1. Pd3GaAl5 (P3m1): r2SCAN ΔEf -0.60 eV/atom
2. K2Mg2TeO6 (C2/m): HSE06 computed energy band gap 4.96 eV
3. SrPtSb (P-6m2): isotropic Eliashberg theory in PBEsol isotropic Eliashberg Tc 0.9 K
4. Ta3Ru2Pt (Pmma): r2SCAN ΔEf -0.42 eV/atom
5. HfNI (hafnium nitride iodide) (P2_1/m): r2SCAN, of the electrons alone birefringence 0.613, refr. index 2.289
6. LiRhGeO4 (Imma): G0W0@r2SCAN G0W0-corrected r2SCAN minimum direct band gap 3.63 eV, energy difference between the lowest direct and fundamental quasiparticle gaps (G₀W₀, r²SCAN starting point) 0.05 eV
7. Ba4AlSi3 (Amm2): r2SCAN magnetization M 0.00 μB per atom
8. RbH (rubidium hydride) (Pm-3m): r2SCAN atomic volume 22.8 Å³ per atom; vs measured: RbH (Fm-3m): volume 27.50 Å³/atom (diffraction)
9. GaGeSbO6 (P4_2nm): HSE06 atomic volume 10.2 Å³ per atom
10. RhPdSi (P-62m), wavelength: 633, thickness: 10: PBEsol, for the best-conducting or the mean polarisation lowest plasmon energy ħω_p (highest-conductivity or averaged polarization) 17.53 eV
11. Li2CaGe2 (R-3m): r2SCAN+rVV10 magnetization M 0.00 μB per atom
12. Ac2MgO4 (I4/mmm): a calculation of effective masses (r2SCAN on HSE06's structure, without spin-orbit coupling) hole effective mass in the lightest direction 0.64 m₀, maximum eigenvalue of the hole effective-mass tensor 4.62 m₀, energy separation between the highest and second-highest valence bands at the VBM k-point 0.56 eV, minimum energy separation to the next conduction band for states near the CBM 1.84 eV, smallest energy separation to the next band among states near the valence band maximum 0.18 eV